Calculated properties

Calculations on berlinite AlPO4 (P3221) (+4.5% shear strain between [0001] and [11-20]) with HSE06@PBE yield a theoretical lowest direct band-gap energy E_dir of 7.517 eV.
Calculations on Ge1 Sb2 Se4 (I-4m2) with rev-vdW-DF2 yield an average volume per atom of 26.9 A^3/atom.
With r2SCAN meta-GGA, we obtain for La1 Mo2 V1 (P2/m) (in the unit cell of HfVMo₂) an electronic DOS in a window of about ±0.2 eV centered on the Fermi energy of 1.000 states/eV per atom and an average vF of 3.267 10⁵ m/s.
With GGA-PBE, we obtain for Al3 Ti1 (Pmm2) a transverse sound velocity vt of the polycrystalline aggregate of 4.371 km/s and a θD from elastic constants of 569.3 K. Experiment gives Al3 Ti1 (I4/mmm) a Debye temperature of 681 K (single crystal, 295 K, from elastic constants, ultrasonic velocities).
With GGA-PBEsol, we obtain for O6 Si2 Ti1 (C2) a hole effective mass (harmonic mean over directions) of 2.726 m₀.
Calculations on La4 O12 Ti2 V1 (P-1) with PBE+U yield a total magnetic moment per atom of 0.05 Bohr magnetons per atom.
Calculations on FeSi-type RuSi (P213) with r2SCAN meta-GGA (remark: doubtful: the gap is so narrow that the bands may be inverted) yield a me* of 1.06 m₀.
With RPBE, we obtain for ordered NiGe₀.₅Si₀.₅ (Pmc2₁) (applied [010]–[001] shear of +6.75%) a theoretical VBM–CBM gap of 0.00 eV.
Calculations on Cd1 S1 (I-4m2) (in the unit cell of MnS) with GGA-PBE (remark: doubtful) yield a me* of 0.15 m₀. In experiments on unstrained Cd1 S1 (wurtzite, zincblende), the electron mass is 0.21 m_e (300 K).
Calculations on B2 Ba3 N4 (P2₁2₁2₁) with GGA-PBE yield a theoretical lowest direct band-gap energy E_dir of 2.771 eV.
With GGA-PBE, we obtain for α-cristobalite SiO₂ a formation energy of -2.80 eV/atom. Measurements on it find a formation enthalpy of -909 kJ/mol (α-cristobalite, 298 K).
With LAK, we obtain for Ga8 Sc1 Ta1 Ti4 (C2/m) a theoretical VBM–CBM gap of 0.00 eV.
Calculations on Mo1 N2 Nb1 (P-3m1) with GGA-PBEsol yield an a-axis lattice constant of 2.863 Å, a lattice parameter c of 5.711 Å, a ρ of 8.882 g cm⁻³ and a mean nearest-neighbour (NN) spacing of 2.176 Å.
Calculations on cubic Y₂O₃ (Ia-3) with r2SCAN meta-GGA yield an average volume per atom of 14.9 A^3/atom. Measurements on Y2O3 (Ia-3) find a volume of 14.87 Å³/atom (diffraction).
With PET-OMAD-S (machine-learned potential), we obtain for In1 Sb1 (Pmmn) (ε_[010] = -1%, uniaxial) an energy relative to the unstrained structure of 0.970 meV/atom and a uniaxial tensile stress (negative in compression) of -1.196 GPa.
Calculations on Ge2 Pt2 Th1 (P4/nmm) (biaxial ε∥ = +1%, (001) plane) with r2SCAN meta-GGA (remark: doubtful) yield an energy relative to the unstrained structure of 1.834 meV/atom.
With DFT-LDA, we obtain for zinc blende TiC (F-43m) a formation energy of -0.14 eV/atom. As measured, TiC (Fm-3m) has a formation enthalpy of -186 kJ/mol (298 K, calorimetry).
With PBE+D3(BJ), we obtain for Al1 Br2 Cl2 Cu1 (Cm) (ε_[010] = +2%, uniaxial) a me* of 0.40 m₀.
With PET-MAD-S 1.6 (machine-learned potential), we obtain for CuPt-type In₀.₅Ga₀.₅As (remark: without LO-TO splitting) a top zone-centre optical mode of 243 cm^-1.
Calculations on matlockite-type BaFCl (biaxial ε∥ = +0.8%, (001) plane) with GGA-PBE yield a softest optical mode frequency at q = 0 (negative if unstable) of 75.94 cm^-1, a mean clamped-ion dielectric constant of 2.912, an orientationally averaged refractive index in the long-wavelength limit of 1.707 and an optical anisotropy Δn (ne − no) of -0.009. Measurements on unstrained BaFCl (tetragonal, P4/nmm) find a refractive index of 1.64 (at 589 nm, single index listed).
With revPBE, we obtain for rock salt HfB an average volume per atom of 14.3 A^3/atom.
With GGA-PBEsol, we obtain for ordered Hf₀.₅Ti₀.₅NbN₂ (P2/m) (ε_[001] = +0.5%, uniaxial) an average volume per atom of 10.5 A^3/atom.
With DFT-LDA, we obtain for beta-SnSe (Cmcm) (biaxial ε∥ = -0.75%, (010) plane) an average volume per atom of 24.9 A^3/atom. Experimentally, unstrained SnSe (Fm-3m) has a volume of 27.27 Å³/atom (diffraction).
With r2SCAN+D3(BJ), we obtain for O8 Sn7 Zn1 (Pmm2) (biaxial ε∥ = -1%, (001) plane) an a-axis lattice constant of 3.777 Å, a b of 7.485 Å, a lattice parameter c of 9.570 Å, a ρ of 6.287 g cm⁻³, a mean nearest-neighbour (NN) spacing of 2.149 Å and a shortest O nearest-neighbour distance of 1.991 Å.
Calculations on Ge1 Nb2 O6 (P-3m1) with GGA-PBEsol yield a formation energy of -2.24 eV/atom.
Calculations on Ag2 Co1 Cu2 (R3m) (biaxial ε∥ = +1%, (0001) plane) with GGA-PBEsol yield an a-axis lattice constant of 2.711 Å, a lattice parameter c of 32.08 Å, a ρ of 9.801 g cm⁻³, a mean nearest-neighbour (NN) spacing of 2.602 Å, a shortest Cu nearest-neighbour distance of 2.471 Å and a maximum first-shell Cu–neighbour separation r_max of 2.711 Å.
Calculations on a 2D slab of Br1 P1 Zn2 (uniaxial strain of +1.5% parallel to the shortest primitive vector) with GGA-PBEsol yield a mean nearest-neighbour (NN) spacing of 2.350 Å, a z_max − z_min of the atomic positions of 3.615 Å, a shortest P nearest-neighbour distance of 2.249 Å, a maximum first-shell P–neighbour separation r_max of 2.298 Å and an in-plane transverse strain of -0.702 %.
With MEAM (force field), we obtain for Co1 Mn1 Ni2 (Pmmm) (ε_[001] = -4.5%, uniaxial) an average volume per atom of 11.1 A^3/atom.
With GGA-PBEsol, we obtain for Ca3 S2 Se1 (P-6m2) a me* of 0.57 m₀.
Calculations on andalusite (Al₂SiO₅) (ε_[001] = +3%, uniaxial) with GGA-PBEsol yield a maximum first-shell O–neighbour separation r_max of 1.855 Å and an average lateral strain of -0.909 %.
Calculations on Hf3 O8 Sn1 (P2/m) with revPBE (remark: doubtful: it includes the strain energy of another functional's geometry) yield a formation energy of -2.88 eV/atom.
With GGA-PBEsol, we obtain for Hf1 O6 Si2 (C222) (at 2 GPa) an a-axis lattice constant of 5.154 Å, a b of 9.749 Å, a lattice parameter c of 5.955 Å, a ρ of 3.670 g cm⁻³, a mean nearest-neighbour (NN) spacing of 1.649 Å and an average distance from the Hf site to its 4 nearest neighbors of 1.925 Å.